Computed values

Crystal & Space group & Case & observed & Theory & Remark & Result \\
\hline
YV₂Al₄ & I4/mmm & - & - & HSE12s & - & density of states within about 0.2 eV of the Fermi energy 0.412 states/eV per atom \\
LuScAs₂O₈ & I-4m2 & - & - & MACE-MPA-0 (machine-learned potential) & - & elastic stiffness constant C44 70.37 GPa; isotropic Poisson ratio (VRH) 0.302; isotropic aggregate VP 6.449 km s⁻¹; transverse wave speed cT in a polycrystalline solid 3.437 km s⁻¹; Debye temperature from elastic wave velocities 492.1 K \\
CaCu₂Sn₂ & C2/m & -1.5% strain applied along the [001] axis & - & r2SCAN+D3(BJ) & - & cell volume per atom 20.6 Å3/atom \\
Ni₄ZnCuAl₂ & Cmmm & - & - & r²SCAN & - & formation enthalpy -0.42 eV per atom \\
AlTe (aluminum monotelluride) & R-3m & - & - & PET-OMAD-S+D3(BJ) (machine-learned potential) & - & cell volume per atom 28.8 Å3/atom \\
InGa₆P₇ & R3m & at 2 gigapascals & - & r²SCAN & - & lowest q = 0 optical phonon frequency ν_opt (minus sign if imaginary) 41.60 cm⁻¹; average electronic part of the relative permittivity 9.348; static refractive index n(0) averaged over directions 3.057 \\
TiPt2S2Se4 & P3m1 & -1% biaxial strain in the (0001) plane & - & r2SCAN+D3(BJ) & - & cell volume per atom 20.6 Å3/atom \\
AgInSe2 & R-3m & -0.75% uniaxial strain along [1-100] & AgInSe2 (α-NaFeO2 type, R-3m): a = 3.947, c = 19.884 Å (300 K, metastable high-pressure phase at 1 bar); unstrained AgInSe2 (chalcopyrite, I-42d): density = 5.81 g/cm³ (X-ray) & r²SCAN & - & lattice parameter a 3.944 Å; unit-cell edge length c 19.95 Å; ρ_calc 7.022 g/cm3; mean nearest-neighbour distance 2.794 Å; distance from selenium to the closest atom in its first coordination shell 2.771 Å; distance from Se to its farthest first-shell neighbor 2.869 Å \\
LaYAl₂ & Amm2 & - & - & GGA-PBEsol & - & density of states within about 0.2 eV of the Fermi energy 1.009 states/eV per atom; average band velocity magnitude at EF 2.240 10⁵ m/s; shear modulus (VRH average) 23.25 GPa; Young's modulus (Voigt–Reuss–Hill average) 60.80 GPa; free-carrier plasma energy averaged over all directions 2.329 eV; (ρλ)_avg over directions 24.59 10⁻¹⁶ Ω m² \\
CsKRb2Mg4P4 & I4mm & +1% biaxial strain in the (100) plane & - & GGA-PBEsol & without LO-TO splitting & highest optical phonon frequency at Γ 330 cm⁻¹ \\
In₃P₂As & C2/m & - & - & PET-OMAD-S (machine-learned potential) & - & shear modulus (VRH average) 24.66 GPa; Young's modulus (Voigt–Reuss–Hill average) 64.25 GPa; isotropic Poisson ratio (VRH) 0.303; theoretical Vickers hardness (Hv, empirical model) 3.723 GPa; isotropic aggregate VP 4.165 km s⁻¹; transverse wave speed cT in a polycrystalline solid 2.215 km s⁻¹ \\
PtPdCo₂ & Cmmm & - & - & EAM (force field) & - & cell volume per atom 13.0 Å3/atom \\
TiVGe & Pmm2 & - & - & SevenNet-0 (machine-learned potential) & doubtful: it relaxed to a cell whose proportions differ from the given one's by over 8%; without LO-TO splitting & highest optical phonon frequency at Γ 272 cm⁻¹ \\
Na₃H₂F & Immm & at 1.5 gigapascals & - & r2SCAN+SOC & - & theoretical direct gap Eg,dir 5.699 eV \\
ordered PtS₁.₅Se₀.₅ & Pm & - & - & rVV10 & - & formation enthalpy -0.44 eV per atom \\
CaHg & Cmcm & - & - & r²SCAN & - & ρ_calc 7.093 g/cm3; mean nearest-neighbour distance 3.142 Å; mean distance d_avg of the 2 nearest atoms from the Hg site 3.077 Å \\
Y₆Pd₂LiAg₃ & I4mm & - & - & DFT-LDA & - & density of states within about 0.4 eV of the Fermi energy 0.806 states/eV per atom \\
In₄BiSb₃ & P-43m & - & - & PBEsol+D3(BJ) & doubtful: it includes the strain energy of another functional's geometry & E_mix (ref. InSb and InBi, both F-43m) 3.483 meV per atom \\
MgCdTe2 & P-4m2 & +2.4% biaxial strain in the (001) plane, other dimensions held & - & GW (G0W0 from r2SCAN) & - & theoretical direct gap Eg,dir 2.460 eV \\
Cd₂HgZnSe₄ & Amm2 & - & - & GGA-PBEsol & - & lowest q = 0 optical phonon frequency ν_opt (minus sign if imaginary) 20.61 cm⁻¹; mean phonon thermal conductivity κph at a temperature of 300 K 1.739 W/m-K; average κL at room temperature (isotopically pure) 1.754 W/m-K \\
In₇P₂As₅ & R3m & - & - & GGA-PBEsol & - & bulk modulus 58 GPa \\
B4As3P & Cm & - & - & GGA-PBEsol & - & low-frequency dielectric constant 9.8 \\
Sn₂O₃ (tin sesquioxide) & P2₁/c & - & - & GGA-PBEsol & - & formation enthalpy -1.50 eV per atom \\
Mg₂ScZrAu₂Ag₂ & P-4m2 & - & - & PET-OMat-S (machine-learned potential) & - & lowest q = 0 optical phonon frequency ν_opt (minus sign if imaginary) 34.43 cm⁻¹ \\
Ag₂CdGeSe₂Te₂ & C2 & - & - & SevenNet-0 (machine-learned potential) & - & cell volume per atom 30.2 Å3/atom \\
Pt₇Ni₂ & P-31m & - & - & BEEF-vdW & - & magnetic moment 0.42 μB/atom \\
zinc silicate-V & - & - & volume = 9.90 Å³/atom (diffraction) & rigid-ion Morse (force field) & - & cell volume per atom 9.6 Å3/atom \\
BiNbO4 & P2/c & - & - & G0W0+BSE & - & refractive index at λ = 589 nm from the Bethe–Salpeter equation 2.625 \\
SrBi₂ZrO₆ & R3 & - & - & SevenNet-0 (machine-learned potential) & - & elastic stiffness constant C44 20.95 GPa; isotropic Poisson ratio (VRH) 0.410; isotropic aggregate VP 3.442 km s⁻¹; transverse wave speed cT in a polycrystalline solid 1.342 km s⁻¹; Debye temperature from elastic wave velocities 178.6 K \\
SrInAlGe2 & P3m1 & - & - & rev-vdW-DF2 & - & cell volume per atom 25.7 Å3/atom \\
Hf₂AuC & R3m & - & - & PET-OMAD-S (machine-learned potential) & - & bulk modulus 154 GPa \\
LiBeAs & P6₃mc & - & - & DD-RSH-CAM & - & theoretical direct gap Eg,dir 2.409 eV \\